First-principles data

Calculations on K2FeNb5O15 in Cmmm with PBE+U yield an a-axis lattice constant of 10.31 Å, a lattice constant b of 15.37 Å and a cell parameter along the c axis of 3.926 Å.
With DFT (PBEsol), we obtain for Mg2GeSiN4 in I-4, no. 82 (under 10 GPa) a CBM effective mass of 0.46 m_e.
With r2SCAN meta-GGA, we obtain for wurtzite cadmium selenide in P63mc, no. 186 a volume per atom of 28.8 Å3/atom. In experiments on CdSe (P63mc), the volume is 28.05 Å³/atom (diffraction).
Calculations on AuRbSe in Cmcm, no. 63 (+4.5% biaxial strain parallel to (001)) with GW (G0W0 from PBE) yield a theoretical energy gap of 2.87 eV.
With DFT (PBEsol), we obtain for 10H-silicon carbide in P3m1, no. 156 (+1.2% biaxial strain parallel to (0001)) a static εr of 10.7. Measurements on unstrained SiC (3C and 6H) find a static permittivity of 9.7.
With HSE03, we obtain for boron arsenide in P-6m2, no. 187 a theoretical minimum direct band gap of 0.972 eV. Experiment gives BAs (F-43m) a smallest direct gap of 4.12 eV (298 K, ellipsometry).
With DFT (PBEsol), we obtain for a free-standing 2D crystal of molybdenum ditelluride (+0.5% in-plane biaxial strain) (remark: without LO-TO splitting) a maximum zone-center phonon frequency (no LO-TO splitting) of 296 cm⁻¹.
With MACE-MPA-0 (machine-learned potential), we obtain for TaTiTe4 in P-3m1, no. 164 (remark: doubtful: it includes the strain energy of another functional's geometry) an enthalpy of formation of -0.54 eV per atom.
Calculations on alpha-stannous oxide in P4/nmm, no. 129 (P4/nmm starting geometry) with PBE+D3(BJ) yield a B0 of 41 GPa. Experiment gives SnO (P4/nmm) a bulk modulus of 35 GPa (powder, energy-dispersive X-ray diffraction under pressure).
Calculations on B1 barium selenide (under 0.5 GPa) with DFT (PBEsol) yield a theoretical minimum direct band gap of 2.079 eV. In the lab, BaSe (NaCl structure, Fm-3m) at ambient pressure shows a smallest direct gap of 3.66 eV (2 K, at X).
Calculations on cesium iodide in Fm-3m, no. 225 (-3% biaxial strain parallel to (001)) with DFT (PBE) yield a CBM effective mass of 0.33 m_e. As measured, unstrained CsI (CsCl type, Pm-3m) has an electron mass of 0.96 m_e (polaron mass).
Calculations on a free-standing 2D crystal of MoWS4 (+2% in-plane uniaxial strain perpendicular to the shortest lattice vector) with Stillinger-Weber (force field) yield a strain-induced change in total energy of 3.767 meV per atom and a uniaxial stress (tension positive) of 2.123 N/m.